Calculated properties

| Crystal | Symmetry | Theory | Remark | Elastic constant C33 [GPa] | Elastic constant C44 [GPa] | Elastic constant C66 [GPa] | experimental value |
|---|---|---|---|---|---|---|---|
| Sr | Fm-3m | LDA | - | 17.5 | 17.0 | 17.0 | C44 9.9 GPa (from measured phonon spectra) |
| Ti$_2$GaN | P6$_3$/mmc, #194 | optB86b-vdW | - | 288 | 126 | 114 | - |
| α-Li$_2$IrO$_3$ | - | BLYP | - | 174 | 31.9 | 58.1 | - |
| ZrB$_{12}$ | Fm-3m, #225 | GGA-PBEsol | - | 442 | 258 | 258 | C44 265 GPa (low-temperature measurement) |
| PbCrO4 | P21/c | optB86b-vdW | - | 78.5 | 25.5 | 17.2 | - |
| rock-salt NiO | - | r2SCAN+D3 | D3 may have made this false | 424 | 82.1 | 82.1 | C44 110 GPa (298 K, experiment quoted from du Plessis et al. 1971) |
| 1T-VSe$_2$ | P-3m1, #164 | rev-vdW-DF2 | - | 42.4 | 17.1 | 53.6 | - |
| Cr$_2$AlC MAX phase | P6$_3$/mmc, #194 | rVV10 | - | 349 | 132 | 134 | - |
| C-type Y$_2$O$_3$ | - | BEEF-vdW | - | 203 | 67.3 | 67.3 | C44 74.6 GPa (cubic) |
| Ni3Si | Pm-3m | BLYP | - | 260 | 95.0 | 95.0 | - |
| half-Heusler HfCoSb | F-43m, #216 | r2SCAN+rVV10 | - | 310 | 82.4 | 82.4 | - |
| BaZnF$_4$ | Cmc2$_1$, #36 | RPBE | - | 64.5 | 11.4 | 22.3 | - |
| Mg$_{10}$Si$_3$O$_{14}$(OH)$_4$ | Pnn2, #34 | r2SCANh | - | 298 | 94.9 | 94.8 | - |
| ulexite (NaCaB$_5$O$_6$(OH)$_6$·5H$_2$O) | - | PBE+D3 | - | 68.7 | 19.7 | 14.7 | - |
| tetragonal zircon BiVO$_4$ | I4$_1$/amd, #141 | rVV10 | - | 256 | 33.5 | 8.0 | - |
| C15 ZrFe$_2$ | - | PBE+D3 | - | 243 | 88.2 | 88.2 | - |